Calculated properties

PET-OMat-S (machine-learned potential) run on Pb4MgS3Se2 [No. 107] finished: cell volume per atom = 26.8 Å³/atom
CHGNet 0.3.0 (machine-learned potential) run on hexagonal ZrO [No. 189], external pressure of 20 GPa (remark: doubtful: it relaxed to a cell whose proportions differ from the given one's by over 8%) finished: cell volume per atom = 11.5 Å³/atom [experiment: ZrO (Fm-3m) at ambient pressure: volume 12.33 Å³/atom (diffraction)]
EAM (force field) run on FeCo3Pt [No. 11], biaxial ε_∥ = -0.75%, (001) plane finished: cell volume per atom = 11.7 Å³/atom
rev-vdW-DF2 run on SeO2 [No. 135] finished: cell volume per atom = 14.7 Å³/atom [experiment: volume 14.65 Å³/atom (173 K, diffraction)]
SevenNet-l3i5+D3(BJ) (machine-learned potential) run on C14H20CuF12N2O2 [No. 13], external pressure of 1.5 GPa finished: cell volume per atom = 8.4 Å³/atom [experiment: C14H20CuF12N2O2 (P2/c) at ambient pressure: volume 10.31 Å³/atom (295 K, diffraction)]
TM run on LaAu3O4 [No. 223] finished: cell volume per atom = 14.7 Å³/atom
DFT-HSE06 run on coesite (SiO2) [No. 15], biaxial ε_∥ = +1.6%, (010) plane finished: cell volume per atom = 11.9 Å³/atom [experiment: unstrained SiO2 (C2/c): volume 11.45 Å³/atom (diffraction)]
DFT-PBEsol run on MoNi4 [No. 166] finished: cell volume per atom = 11.6 Å³/atom [experiment: MoNi4 (I4/m): volume 11.66 Å³/atom (diffraction)]